First-principles data

GGA-PBEsol run on alpha-GeTe [R3m] finished: G_VRH = 29.62 GPa, aggregate Young's modulus Y (VRH) = 71.45 GPa, elastic stiffness c11 = 102.0 GPa, elastic stiffness c12 = 20.05 GPa, elastic stiffness c13 = 23.37 GPa [experiment: shear modulus = 23.4 GPa (ultrasonic pulse-echo time of flight), Young's modulus = 58.5 GPa (rhombohedral, ceramic, 300 K, derived from ultrasonic sound velocities)]
SevenNet-l3i5 (machine-learned potential) run on ordered Sn0.2Si0.8C [R3m, rhombohedral] finished: G_VRH = 111.3 GPa, aggregate Young's modulus Y (VRH) = 283.6 GPa, elastic stiffness c11 = 376.4 GPa, elastic stiffness c12 = 162.0 GPa, elastic stiffness c13 = 97.18 GPa, elastic stiffness c33 = 416.2 GPa
GFN1-xTB (tight binding) run on zinc blende gallium(III) phosphide [F-43m, cubic] finished: G_VRH = 39.31 GPa, aggregate Young's modulus Y (VRH) = 99.04 GPa, elastic stiffness c11 = 105.5 GPa, elastic stiffness c12 = 50.31 GPa, elastic stiffness c44 = 49.80 GPa, polycrystalline Poisson's ratio ν (Hill average) = 0.260 [experiment: shear modulus = 55.3 GPa (isotropic average of measured elastic constants), Young's modulus = 142 GPa, C11 = 141.2 GPa (single crystal, 300 K), C12 = 62.53 GPa (single crystal, 300 K), C44 = 70.47 GPa (zincblende, single crystal, 300 K, n-type, 1-8e16 cm-3), Poisson's ratio = 0.305 (298 K)]
RPBE run on zinc blende cadmium selenide finished: G_VRH = 13.78 GPa, aggregate Young's modulus Y (VRH) = 37.04 GPa, elastic stiffness c44 = 20.02 GPa, polycrystalline transverse sound velocity = 1.658 km/s, Debye temperature derived from elastic moduli = 175.2 K [experiment: CdSe (F-43m): Young's modulus = 53 GPa (film, on GaSb (211)B substrate, nanoindentation); CdSe (P63mc): shear modulus = 15.3 GPa, Debye temperature = 181 K; CdSe (hexagonal, class 6mm, P63mc): transverse speed of sound = 1540 m/s, or 1.54 km/s (piezoelectrically stiffened shear mode v4D)]
PET-MAD-S 1.6 (machine-learned potential) run on rock salt scandium mononitride finished: G_VRH = 171.6 GPa, aggregate Young's modulus Y (VRH) = 401.7 GPa, elastic stiffness c11 = 425.9 GPa, elastic stiffness c12 = 91.62 GPa, elastic stiffness c44 = 174.7 GPa, polycrystalline Poisson's ratio ν (Hill average) = 0.170
r2SCAN meta-GGA run on wurtzite SiGe [P63mc] finished: G_VRH = 63.02 GPa, aggregate Young's modulus Y (VRH) = 151.6 GPa, elastic stiffness c11 = 178.0 GPa, elastic stiffness c12 = 47.55 GPa, elastic stiffness c13 = 26.11 GPa
MACE-MPA-0 (machine-learned potential) run on TlAgSe2 [P3m1, trigonal] finished: G_VRH = 8.05 GPa, aggregate Young's modulus Y (VRH) = 22.54 GPa, elastic stiffness c11 = 47.66 GPa, elastic stiffness c12 = 33.17 GPa, elastic stiffness c13 = 28.39 GPa, elastic stiffness c33 = 64.84 GPa
PET-OMAD-S (machine-learned potential) run on Mg3Hg2ZnSe6 [P3m1] finished: G_VRH = 12.94 GPa, aggregate Young's modulus Y (VRH) = 35.70 GPa, elastic stiffness c11 = 67.49 GPa, elastic stiffness c12 = 42.93 GPa, elastic stiffness c13 = 36.40 GPa, elastic stiffness c33 = 76.89 GPa
PET-OMat-S (machine-learned potential) run on MnFe2Ni3 [Pmma] finished: G_VRH = 70.67 GPa, aggregate Young's modulus Y (VRH) = 174.3 GPa, polycrystalline Poisson's ratio ν (Hill average) = 0.233, longitudinal wave speed cL in a polycrystal = 4.924 km/s, polycrystalline transverse sound velocity = 2.906 km/s, Debye temperature derived from elastic moduli = 426.8 K
PET-MAD-S 1.6 (machine-learned potential) run on SnPb2C3 [Imm2] finished: G_VRH = 63.62 GPa, aggregate Young's modulus Y (VRH) = 156.4 GPa, polycrystalline Poisson's ratio ν (Hill average) = 0.229, longitudinal wave speed cL in a polycrystal = 4.530 km/s, polycrystalline transverse sound velocity = 2.685 km/s, Debye temperature derived from elastic moduli = 338.8 K
GGA-PBEsol run on NbTaNa2O6 [P4/mmm, tetragonal] finished: G_VRH = 112.5 GPa, aggregate Young's modulus Y (VRH) = 284.4 GPa, elastic stiffness c11 = 455.8 GPa, elastic stiffness c12 = 73.52 GPa, elastic stiffness c13 = 73.47 GPa
MACE-MPA-0 (machine-learned potential) run on Zn5STe4 [R3m] finished: G_VRH = 20.54 GPa, aggregate Young's modulus Y (VRH) = 53.69 GPa, elastic stiffness c11 = 77.47 GPa, elastic stiffness c12 = 33.68 GPa, elastic stiffness c13 = 25.96 GPa, elastic stiffness c33 = 91.67 GPa
PET-OMat-S (machine-learned potential) run on Ta3HfC4 [C2/m, monoclinic] finished: G_VRH = 187.0 GPa, aggregate Young's modulus Y (VRH) = 462.0 GPa, polycrystalline Poisson's ratio ν (Hill average) = 0.235, longitudinal wave speed cL in a polycrystal = 6.238 km/s, polycrystalline transverse sound velocity = 3.670 km/s, Debye temperature derived from elastic moduli = 536.5 K
PET-OMAD-S (machine-learned potential) run on NbSiC2 [P63mc, hexagonal] finished: G_VRH = 76.01 GPa, aggregate Young's modulus Y (VRH) = 201.4 GPa, elastic stiffness c11 = 324.0 GPa, elastic stiffness c12 = 99.34 GPa, elastic stiffness c13 = 138.3 GPa, elastic stiffness c33 = 331.6 GPa
PET-OMat-S (machine-learned potential) run on Cs2Te [Fm-3m] finished: G_VRH = 4.13 GPa, aggregate Young's modulus Y (VRH) = 10.88 GPa, elastic stiffness c11 = 16.72 GPa, elastic stiffness c12 = 6.46 GPa, elastic stiffness c44 = 3.58 GPa, polycrystalline Poisson's ratio ν (Hill average) = 0.316
MACE-MPA-0 (machine-learned potential) run on HfWO4 [P2/c, monoclinic] (remark: doubtful: it relaxed to a cell whose proportions differ from the given one's by over 8%) finished: G_VRH = 69.13 GPa, aggregate Young's modulus Y (VRH) = 182.9 GPa, polycrystalline Poisson's ratio ν (Hill average) = 0.323, longitudinal wave speed cL in a polycrystal = 5.289 km/s, polycrystalline transverse sound velocity = 2.703 km/s, Debye temperature derived from elastic moduli = 388.8 K
PET-MAD-S 1.6+D3(BJ) (machine-learned potential) run on SbTaF8 [Cmmm, orthorhombic] finished: G_VRH = 19.00 GPa, aggregate Young's modulus Y (VRH) = 47.84 GPa, polycrystalline Poisson's ratio ν (Hill average) = 0.259
MACE-MPA-0 (machine-learned potential) run on ordered TiSi0.5Ge0.5 [Pmmm, orthorhombic] finished: G_VRH = 35.91 GPa, aggregate Young's modulus Y (VRH) = 97.50 GPa
r2SCAN meta-GGA run on niobium arsenide [I41md, tetragonal] (remark: doubtful) finished: G_VRH = 91.55 GPa, aggregate Young's modulus Y (VRH) = 233.2 GPa, elastic stiffness c11 = 284.5 GPa, elastic stiffness c12 = 152.7 GPa, elastic stiffness c13 = 107.3 GPa, elastic stiffness c33 = 252.6 GPa
SevenNet-0 (machine-learned potential) run on Cd3SSeTe [P3m1, trigonal] finished: G_VRH = 11.58 GPa, aggregate Young's modulus Y (VRH) = 31.72 GPa, elastic stiffness c11 = 57.43 GPa, elastic stiffness c12 = 31.53 GPa, elastic stiffness c13 = 30.33 GPa, elastic stiffness c33 = 65.42 GPa
MACE-MPA-0 (machine-learned potential) run on Ga2Co3Ir2Fe3 [P4mm, tetragonal] finished: G_VRH = 88.78 GPa, aggregate Young's modulus Y (VRH) = 232.9 GPa, elastic stiffness c11 = 292.8 GPa, elastic stiffness c12 = 163.1 GPa, elastic stiffness c13 = 172.3 GPa, elastic stiffness c33 = 257.0 GPa
GGA-PBE run on LiNaClBr [R3m, rhombohedral] finished: G_VRH = 11.31 GPa, aggregate Young's modulus Y (VRH) = 29.42 GPa, elastic stiffness c11 = 38.24 GPa, elastic stiffness c12 = 19.75 GPa, elastic stiffness c13 = 14.67 GPa
PET-OMAD-S (machine-learned potential) run on KRbAu2 [Fm-3m] finished: G_VRH = 8.77 GPa, aggregate Young's modulus Y (VRH) = 22.61 GPa, elastic stiffness c11 = 25.81 GPa, elastic stiffness c12 = 13.82 GPa, elastic stiffness c44 = 11.32 GPa, polycrystalline Poisson's ratio ν (Hill average) = 0.288
GGA-PBEsol run on magnesia [P42/mnm, tetragonal], fixed ZnO cell finished: G_VRH = 31.06 GPa, aggregate Young's modulus Y (VRH) = 85.66 GPa, elastic stiffness c11 = 123.2 GPa, elastic stiffness c12 = 108.6 GPa, elastic stiffness c13 = 104.4 GPa [experiment: unstrained MgO (Fm-3m): shear modulus = 128 GPa, Young's modulus = 332 GPa (Kodak Irtran 5)]